When baddeleyite-type TaNO is calculated with hybrid DFT (HSE06), the calculated E_gap is 3.13 eV. Experiment gives it a band gap of 2.4 eV (powder, diffuse reflectance).